Simulation summary

VSnS2Se2 in #6, at 6 GPa by HSE06+D3(BJ) → theoretical Eg 0.00 eV
AuAg2Sn in #156 by HSEsol+SOC → theoretical Eg 0.00 eV
Mg2PH in #166 by DFT-LDA → theoretical Eg 0.00 eV
B2AsSb in #160, -1.5% uniaxial strain along [1-100] by GLLB-SC → theoretical Eg 0.75 eV
TaS (tantalum monosulfide) in #109 by hybrid DFT (HSE06) → theoretical Eg 0.00 eV
TiSn2O6 in #162 by DD-RSH-CAM → theoretical Eg 5.18 eV
Rb4Br3I in Cmmm by GW (G0W0 from HSE06) → theoretical Eg 6.46 eV
AgZn2InO4 in #121, -1% uniaxial strain along [110] by r²SCANh → theoretical Eg 0.89 eV
Pt3Pd3Ag3In2Ga in #35 by HSEsol → theoretical Eg 0.00 eV
Ag2CdGeTe2Se2 in #5 by GW (G0W0 from r²SCAN) → theoretical Eg 0.61 eV
TiMoRu3Ni3 in #99 by hybrid DFT (HSE06) → theoretical Eg 0.00 eV
Ti10CdIn in #12, -1% uniaxial strain along [100] by r²SCAN+rVV10 → theoretical Eg 0.00 eV
Hf2W2N3 in Imm2 by hybrid DFT (HSE06) → theoretical Eg 0.00 eV
Pb2Cd2S3Te in #6 by HISS → theoretical Eg 1.94 eV
LiLaS2 in #160 by hybrid DFT (HSE06) → theoretical Eg 3.05 eV
SrCd2O3 in P-3m1 by hybrid DFT (HSE06) → theoretical Eg 2.01 eV
YPdCdGe2 in #119 by BEEF-vdW → theoretical Eg 0.00 eV
ZrMo2SiC4 in #156, -1% biaxial strain in the (10-10) plane by DFT (r2SCAN) → theoretical Eg 0.00 eV
Sc2GaN3 in #15, on the lattice of Sc2InN3 by DD-r²SCANH → theoretical Eg 2.15 eV
Cd4HgSe5 in #160, at 4 GPa by PBEsol0+SOC → theoretical Eg 1.52 eV
CuAgZnSnS4 in I-4 by B3PW91 → theoretical Eg 1.48 eV [measured: CuAgZnSnS4 (I-4): band gap 1.57 eV (film, reflectance)]
YCuAs in #187 by WC → theoretical Eg 0.00 eV
SbSBr in C2/m by rVV10 → theoretical Eg 1.16 eV [measured: SbSBr (Pnma): band gap 2.2 eV (single crystal, photoconductivity spectrum)]
TiNiSn in P63/mmc by hybrid DFT (HSE06) → theoretical Eg 0.00 eV